DFT results

tetragonal SiGe7 [P-4m2] (P = 1.5 GPa) was studied in GFN1-xTB (tight binding), where its cell volume per atom equals 23.6 A^3/atom.
Within PET-OMat-S (machine-learned potential), tetragonal Nb3W4Mo intermetallic [P4/mmm] (-1% uniaxial deformation along [110]) is found to have a cell volume per atom of 16.8 A^3/atom.
tetragonal lanthanum aluminum oxide LaAlO [P4/nmm] was studied in TM, where its cell volume per atom equals 22.0 A^3/atom.
orthorhombic GeSe was studied in rev-vdW-DF2, where its cell volume per atom equals 23.6 A^3/atom. As measured, it has a volume of 22.91 Å³/atom (diffraction).